Simulation summary

Compound	Space group	System	Method	Cell volume per atom [Å³ per atom]	lab value
ordered Sn₀.₅Ge₀.₅	P-3m1, trigonal	(0001) in-plane biaxial strain of +1.6%	r2SCAN meta-GGA	29.7	-
tetra-auricupride (AuCu)	-	uniaxial strain ε = -1.6% along [001]	r2SCAN meta-GGA	14.5	unstrained AuCu (P4/mmm): volume 14.39 Å³/atom (diffraction)
BeHgZn₃S₃Te₂	Cm, monoclinic	-	HSE06 hybrid DFT	23.0	-
CsLiTe	P4/nmm, tetragonal	-	PET-OMAD-S (machine-learned potential)	33.8	-
Hg4SSe3	P-4m2	-	Stillinger-Weber (force field)	27.4	-
Ti₄CuAgAl₆	C2/m, monoclinic	-	HSE06 hybrid DFT	15.6	-
In₄AsPSb₂	I-4, tetragonal	uniaxial strain ε = -1% along [001]	DFT (PBEsol)	30.3	-
Ba₂SiGeO₆	P2₁, monoclinic	-	MACE-MPA-0 (machine-learned potential)	17.3	-
barium indate (Ba₂In₂O₅)	P4/mmm, tetragonal	-	HSE06 hybrid DFT	16.4	Ba2In2O5 (Ima2): volume 16.97 Å³/atom (diffraction)
calcium thioaluminate (CaAl₂S₄)	Cccm, orthorhombic	-	DFT-LDA	20.6	-
CaIn₂Se₄	I422, tetragonal	-	optB88-vdW	28.0	-
LaCuC₂	Amm2, orthorhombic	-	DFT (PBEsol)	14.0	-